Simulation summary

## Pb5S4Te in I4/m, no. 87
rVV10 results
volume: 29.2 Å³/atom

## GaAlO3 in Pm-3m
r2SCAN results
Poisson's ratio (Hill average): 0.329
longitudinal speed of sound in a polycrystal: 7.626 km/s
transverse speed of sound in a polycrystal: 3.852 km/s
elastic Debye temperature: 606.6 K

## SrCd2As2 in P-3m1, +3% uniaxial strain along [1-100]
PET-MAD-S 1.6 (machine-learned potential) results
remark: without LO-TO splitting
highest zone-center phonon: 159 cm-1

## TiOF in R-3m, +1% biaxial strain in the (0001) plane, other dimensions held
AM05 results
density of states within about 0.2 eV of the Fermi level: 0.746 states/eV per atom
spin polarisation near the Fermi level: 92.85 %
largest spin moment on one atom: 0.920 μB

## MgZn4S5 in R3m, +0.5% biaxial strain in the (0001) plane
PBE results
lattice constant a: 3.901 Å
lattice constant c: 47.56 Å
density: 3.546 g/cm³
mean distance to the nearest neighbour: 2.369 Å
shortest distance from Mg to its first shell of neighbours: 2.417 Å
longest distance from Mg to its first shell of neighbours: 2.469 Å

## Cu3Pt3Co in Imm2, no. 44, (001) plane strained biaxially by +2.25%, remaining dimensions unchanged
PBE results
magnetic moment: 0.32 μB/atom

## HgSbS2 in P3m1, no. 156
RPBE results
remark: doubtful
density of states within about 0.2 eV of the Fermi level: 0.719 states/eV per atom
mean Fermi velocity: 2.653 10⁵ m/s

## Al3ScO6 in Cm, no. 8, (100) plane strained biaxially by +3.6%, remaining dimensions unchanged
vdW-DF-cx results
remark: doubtful
hole mass (harmonic mean over directions): 3.122 m_e

## titanium orthosilicate in R-3m, no. 166
rigid-ion Morse (force field) results
elastic constant C44: 28.25 GPa

## tetragonal perovskite barium metatitanate, ε_[001] = +0.5%, uniaxial
vdW-DF-cx results
remark: doubtful
hole mass (harmonic mean over directions): 1.162 m_e

## aluminum monophosphide in P-6m2, no. 187
PBEsol results
density of states within about 0.2 eV of the Fermi level: 0.307 states/eV per atom
mean Fermi velocity: 11.46 10⁵ m/s
energy relative to the wurtzite structure: 400.6 meV/atom

## molybdenum monophosphide in P-6m2, no. 187, under +1.12% shear between [1-100] and [11-20]
PW91 results
calculated band gap: 0.00 eV
lab value: unstrained MoP (P-6m2): band gap = 0 eV (a metal, no gap)